First-principles data

With r2SCAN+rVV10, we obtain for orthorhombic BeCd<sub>2</sub>ZnAs<sub>8</sub> (space group C222) a magnetic moment per atom of 0.00 μB/atom.
With DFT (r2SCAN), we obtain for orthorhombic Li<sub>2</sub>In<sub>3</sub>Sn<sub>3</sub> (space group Imm2) a mass density of 5.35 g cm⁻³, a decomposition energy (negative if stable) of 13 meV atom⁻¹, an E<sub>coh</sub> per atom of 2.72 eV per atom and a DOS(E<sub>F</sub>) of 0.27 per eV per atom.
Calculations on monoclinic Ca<sub>3</sub>Al<sub>2</sub>Sb<sub>4</sub> (10-1) (space group C2/c) with DFT (r2SCAN) yield a specific surface energy of 0.41 J m⁻².
When SrO (cubic, Fm-3m) is measured, the Young's modulus is 143 GPa (polycrystal, 293 K, isotropic average from single-crystal data). When SrO (rocksalt, Fm-3m) is measured, the shear modulus is 59 GPa. With r2SCAN+rVV10, we obtain for hexagonal strontia (space group P6<sub>3</sub>/mmc) a shear elastic modulus of 53 GPa and an E of 134 GPa.
Calculations on orthorhombic AsP<sub>4</sub> (space group Cmc2<sub>1</sub>) with HSEsol yield a static ε<sub>r</sub> of 7.4.
With DFT (r2SCAN), we obtain for orthorhombic Zn<sub>3</sub>SeS<sub>2</sub> (space group Cmc2<sub>1</sub>) a shear elastic modulus of 33 GPa and an E of 87 GPa.
With DFT (r2SCAN), we obtain for hexagonal Ru<sub>2</sub>B (space group P6<sub>3</sub>/mmc) (spin-orbit: if heavy) a minimum over directions of the phonon-limited resistivity ρ at 300 K (r2SCAN, with SOC correction if any) of 8.08 μΩ-cm, a ρ<sub>max</sub>/ρ<sub>min</sub> over directions (r2SCAN, SOC-corrected where applicable) of 1.35, a r2SCAN Ziman electron-phonon resistivity at 77 K, SOC-corrected where applicable of 0.76 μΩ-cm, a r2SCAN phonon-limited temperature coefficient of resistivity α at 300 K with any correction for spin-orbit coupling of 0.417 % per K, a Drude relaxation time at 300 K (r2SCAN, with any spin-orbit correction) of 19.3 fs and a plasma energy ħω_p calculated with r2SCAN, including any SOC shift of 5.35 eV.
Calculations on the (001) surface of Li5Pd2As (space group P4/mmm) with DFT (r2SCAN) yield a specific surface energy of 0.53 J m⁻².
Experiment gives Sb2Te3 (R-3m) a volume of 31.97 Å³/atom (302 K, diffraction). Calculations on orthorhombic antimony tritelluride (space group Pnma) (spin-restricted) with r2SCAN+rVV10 yield a cell volume per atom of 34.6 Å³/atom.
With r2SCAN+rVV10, we obtain for orthorhombic Ga<sub>3</sub>Bi (space group Pbcm) a mass density of 7.56 g cm⁻³, a decomposition energy (negative if stable) of 12 meV atom⁻¹, an E<sub>coh</sub> per atom of 2.90 eV per atom and a DOS(E<sub>F</sub>) of 0.12 per eV per atom.
Calculations on monoclinic PbSn<sub>3</sub>Se<sub>4</sub> (space group P2<sub>1</sub>/m) with r2SCAN's bands fitted to HSE06's (with spin-orbit coupling) yield an input bandgap (HSE06+SOC) of 0.97 eV.
With r2SCAN+rVV10, we obtain for orthorhombic Sc<sub>2</sub>GeSi (001) (space group Amm2) a specific surface energy of 1.34 J m⁻².